Computed values

We ran PET-MAD-S 1.6 (machine-learned potential) on ZnMgO₂ in P4/mmm, No. 123 (shear strain of +3% between the [001] and [100] directions) and found that its elastic strain energy is 3.167 meV/atom and its tangential stress is 3.527 GPa.
When AlNbCN in P3m1 is calculated with vdW-DF-C09 (remark: doubtful: it includes the strain energy of another functional's geometry), the heat of formation is -0.62 eV per atom.
We ran r2SCAN on BeF2 in P6222 (remark: doubtful) and found that its V/N is 12.1 Å3/atom. In the lab, it shows a volume of 12.43 Å³/atom (diffraction).
We ran r2SCAN on rock-salt HfN in Fm-3m, No. 225 (P = 5 GPa) and found that its mean density of states in a window of roughly ±0.2 eV centred on E_F is 0.292 states/eV per atom, its ⟨v_F⟩ is 11.34 10⁵ m/s, its orientationally averaged unscreened plasma frequency is 9.472 eV and its direction-averaged resistivity scaling figure of merit (ρ_0λ) is 6.506 10⁻¹⁶ Ω m². Experiment gives HfN (Fm-3m) a plasma energy of 7.3 eV (film, 295 K, Drude-Lorentz fit to published optical spectra).
When Ca3Tl2Cd in P-3m1 is calculated with r2SCAN (remark: doubtful: it includes the strain energy of another functional's geometry), the energy of mixing ΔE_mix (reference states: CaTl and CaCd, both in space group Pm-3m) is -9.991 meV/atom.
When NiRu in R-3m, No. 166 is calculated with r2SCAN, the basal-plane ρλ is 4.565 10⁻¹⁶ Ω m² and the c-axis resistivity–mean free path product is 5.019 10⁻¹⁶ Ω m².
We ran GW (G0W0 from PBE) on AlGa₂N₃ in P3m1, No. 156 and found that its theoretical band gap is 3.61 eV. Experimentally, AlGa2N3 (alloy, P63mc) has a band gap of 4.09 eV (film, photoluminescence peak).
We ran SevenNet-l3i5 (machine-learned potential) on Ti2AlC MAX phase in P63/mmc (-0.75% biaxial strain in the (0001) plane) and found that its V/N is 13.8 Å3/atom.
When alpha-LaC₂ (P = 12 GPa) is calculated with PBEsol, the basal-plane ρλ is 12.99 10⁻¹⁶ Ω m² and the c-axis resistivity–mean free path product is 9.032 10⁻¹⁶ Ω m².
We ran WC on CsCl-type AlRh (uniaxial strain ∥ [111]: -0.5%) and found that its mean density of states in a window of roughly ±0.2 eV centred on E_F is 0.268 states/eV per atom, its ⟨v_F⟩ is 5.172 10⁵ m/s, its elastic strain energy is 0.284 meV/atom and its uniaxial stress σ (positive in tension) is -1.528 GPa.
When AuCs in Pm-3m, No. 221 is calculated with PBEsol, the average electron effective mass is 0.21 m_e.
We ran EAM (force field) on TiAgAl2 in P4/mmm (remark: doubtful: it relaxed to a cell whose proportions differ from the given one's by over 8%) and found that its elastic modulus C44 is 27.77 GPa, its polycrystalline Poisson's ratio ν (Hill average) is 0.378, its aggregate compressional wave velocity V_P is 4.735 km/s, its S-wave velocity of the polycrystalline material is 2.099 km/s and its θ_D from elastic constants is 272.9 K.